First-principles data

MoSi3C4 (P3m1, #156); PBEsol; mean atomic volume: 11 Å3/atom
Nb2TaTiN4 (P4mm, #99); r²SCAN; mean atomic volume: 10 Å3/atom
Na3As-type Na3P, +2% isotropic strain within the (0001) plane; PBEsol+D3(BJ); mean atomic volume: 22 Å3/atom [experiment: unstrained Na3P (P63/mmc): volume 23.32 Å³/atom (165 K, diffraction)]
fluorite-type Al2Pt, at p = 1.5 GPa; PBEsol; lowest zone-centre optic mode frequency (negative when imaginary): 243.6 1/cm; e-ph coupling constant: 0.402; electron mean free path (EMFP) at 300 K: 13.58 nm